Calculated properties

## Mg$_{5}$S$_{3}$Se$_{2}$ (space group Immm, #71)
GGA-PBEsol results
compression modulus: 72 GPa

## GeSe3 (space group P21/m)
rev-vdW-DF2 results
E$_{f}$: -0.08 eV/atom

## cubic spinel magnesium manganite
SevenNet-0 (machine-learned potential) results
atomic volume: 11.3 Å3/atom
experiment: MgMn2O4 (I41/amd): volume = 10.88 Å³/atom (diffraction)

## C$_{8}$O$_{4}$Te$_{2}$ (space group Pca2$_{1}$, #29)
DFT-LDA results
reciprocal of the direction-averaged inverse hole effective mass: 1.946 m0

## CHN5Te3 (space group Cc)
HSE06+D3(BJ) results
theoretical band gap E$_{g}$: 0.00 eV

## In$_{3}$Se$_{3}$S (space group R-3m, #166)
DFT-LDA results
atomic volume: 25.8 Å3/atom

## LaLiCu$_{2}$Ni$_{2}$ intermetallic (space group P-3m1, #164)
PET-OMat-S (machine-learned potential) results
compression modulus: 77 GPa

## Ag$_{7}$Ni$_{2}$ intermetallic (space group I4/mmm, #139), starting from the Immm structure
r2SCAN meta-GGA results
density: 10.19 g cm⁻³
nearest-neighbor distance averaged over all atoms: 2.714 Å
length of lattice vector a: 2.867 Å
lattice parameter c: 34.59 Å
shortest distance between silver and a neighbouring atom: 2.691 Å

## samarium cesium selenide (SmCsSe$_{2}$) (space group R-3m, #166)
PBEsol+SOC results
magnetic moment: 1.24 μB per atom

## manganese mercury carbide (Mn$_{2}$HgC) (space group R-3m, #166)
mBEEF results
mean density of states in a window of roughly ±0.2 eV centred on E$_{F}$: 0.393 states/eV per atom
mean magnitude of the group velocity on the Fermi surface: 4.527 10⁵ m/s
spin polarization around the Fermi energy: -23.93 %
largest atomic spin magnetic moment: 2.946 μ_B

## Au$_{3}$Ag$_{2}$Zn intermetallic (space group Cmmm, #65)
MACE-MPA-0 (machine-learned potential) results
atomic volume: 17.4 Å3/atom

## uranium copper arsenide (UCu$_{2}$As$_{2}$) (space group P-3m1, #164)
r2SCAN meta-GGA results
magnetic moment: 0.41 μB per atom

## sodium ruthenium oxide (NaRuO$_{3}$) (space group R-3c, #167)
MACE-MPA-0 (machine-learned potential) results
remark: not the ground state
highest Γ-point phonon frequency of the simulation cell: 696.7 cm^-1

## zinc manganese titanium oxide (ZnMn$_{2}$TiO$_{6}$) (space group R3, #146)
r²SCAN+rVV10 results
remark: doubtful
reciprocal of the direction-averaged inverse hole effective mass: 2.618 m0

## Mo$_{12}$As$_{3}$P (space group Fm-3, #202)
r2SCAN meta-GGA results
atomic volume: 14.9 Å3/atom

## Al5InP2As4 (space group P3m1), +2% uniaxial strain along [1-100]
SCAN results
electron band mass: 0.34 m0